With DFT (PBEsol), we obtain for YbMnSb2 (space group #129) (90° magnetic spiral) (remark: 4f moments left out) a magnetization M of 0.00 Bohr magnetons per atom.
With DFT (PBEsol), we obtain for InGa2AlP4 (space group P-42m) a computed lowest direct bandgap of 1.370 eV.
With DFT (PBEsol), we obtain for HfTa2C (space group #65) (Cmmm ordering, 44% unlike pairs) an E_form of -0.31 eV/atom.
With WC, we obtain for Ni4GeSi3 (space group #99) an electronic DOS in a window of about ±0.2 eV centered on the Fermi energy of 0.299 states/eV per atom.
With DFT (LDA), we obtain for TaCo3 (space group #194) an electronic DOS in a window of about ±0.2 eV centered on the Fermi energy of 0.967 states/eV per atom.
With hybrid DFT (HSE06), we obtain for La2TaNbO8 (space group #5) a unit-cell parameter a of 7.264 Å, a cell parameter along the b axis of 11.49 Å, a cell length c of 5.162 Å, a density of 6.832 g/cm^3, a mean NN distance of 1.972 Å and a lattice parameter β (conventional cell) of 129.9 deg.
With DFT (r2SCAN), we obtain for BaSr2AlO4F (space group #140) (under biaxial strain of -2.4% in the (110) plane) a volume of 14.4 Å3/atom.
With DFT (r2SCAN), we obtain for Zr2TiWN4 (space group #12) (under biaxial strain of -0.5% in the (100) plane) a unit-cell parameter a of 10.25 Å, a cell parameter along the b axis of 3.119 Å, a cell length c of 5.532 Å, a density of 9.008 g/cm^3, a mean NN distance of 2.161 Å and a minimum first-shell coordination distance d_min of Zr of 2.227 Å.
Calculations on L12 Ni3Sn (space group #221) (under biaxial strain of -0.5% in the (001) plane) with DFT (r2SCAN) (remark: doubtful: the average over energy may be far from the value at the Fermi level itself, and can even change the other way) yield an electronic DOS in a window of about ±0.2 eV centered on the Fermi energy of 0.671 states/eV per atom.
Calculations on Co2Ga3 (space group #164) with DFT (r2SCAN) yield a unit-cell parameter a of 3.988 Å, a cell length c of 4.843 Å, a density of 8.139 g/cm^3, a mean NN distance of 2.407 Å, a minimum first-shell coordination distance d_min of Ga of 2.399 Å and a distance from gallium to the furthest atom in its first coordination sphere of 2.893 Å.
Calculations on C2P2Te3 (space group #62) with rVV10 (remark: doubtful: the gap is so narrow that the bands may be inverted) yield an average electron effective mass of 0.39 mₑ.
Calculations on gurimite (barium orthovanadate) (under biaxial strain of -1% in the (0001) plane) with hybrid DFT (HSE06) yield a computed lowest direct bandgap of 5.651 eV, an energy relative to the unstrained structure of 1.449 meV per atom and an average in-plane stress (tensile positive) of -1.254 GPa. In experiments on unstrained Ba3V2O8 (R-3m), the optical gap is 3.57 eV (powder, diffuse reflectance edge).
With DFT (r2SCAN), we obtain for CsLuCl2Br2 (space group #160) (1.5 GPa) a relative change in volume ΔV/V_0 of -5.141 %.
With MS0, we obtain for Pb2FeNbO6 (space group #225) (lattice parameters set to Pb2AlNbO6 values) a magnetization M of 0.10 Bohr magnetons per atom.
With hybrid DFT (HSE06), we obtain for YScS (space group #129) an electronic DOS in a window of about ±0.2 eV centered on the Fermi energy of 0.410 states/eV per atom.
Calculations on Sr2CaCl6 (space group Immm) with r2SCAN+D3(BJ) (remark: doubtful) yield a hole effective mass (harmonic mean over directions) of 1.030 mₑ.
Calculations on PbB2O3F2 (space group #157) with hybrid DFT (HSE06) (remark: doubtful: it includes the strain energy of another functional's geometry) yield an E_form of -2.51 eV/atom.
Calculations on Hf2CAs (space group #194) (ε_biax = +2% in the (0001) plane, all other strains zero) with HISS yield an electronic DOS in a window of about ±0.2 eV centered on the Fermi energy of 0.336 states/eV per atom, an energy relative to the unstrained structure of 15.60 meV per atom and an average in-plane stress (tensile positive) of 7.719 GPa.
Calculations on Cs2MoBr5I (space group #107) (ε_biax = -2.25% in the (001) plane, all other strains zero) with hybrid DFT (HSE06) (remark: doubtful: the run may have ended in a false, metastable or unconverged electronic or spin state) yield a largest local magnetic moment (spin contribution) of 1.863 μB.
Calculations on cubic zirconium trialuminide with DFT (r2SCAN) yield a volume of 17.0 Å3/atom. Experiment gives ZrAl3 (I4/mmm) a volume of 17.26 Å³/atom (diffraction).
Calculations on MnCoSn (space group #107) with DFT (r2SCAN) yield a volume of 15.6 Å3/atom.
Calculations on NaLiSnTeO6 (space group #146) with DFT (PBEsol) yield an average electron effective mass of 0.43 mₑ.
Calculations on CrRu3 (space group #221) (uniaxially strained by +2.4% along [001]) with DFT (r2SCAN) yield an electronic DOS in a window of about ±0.2 eV centered on the Fermi energy of 1.030 states/eV per atom, an average band velocity magnitude at E_F of 4.499 10⁵ m/s, an energy relative to the unstrained structure of 6.506 meV per atom and a uniaxial tensile stress (negative in compression) of 6.327 GPa.
With hybrid DFT (HSE06), we obtain for Cr2NiCu (space group #123) an electronic DOS in a window of about ±0.4 eV centered on the Fermi energy of 0.647 states/eV per atom and a largest local magnetic moment (spin contribution) of 3.196 μB.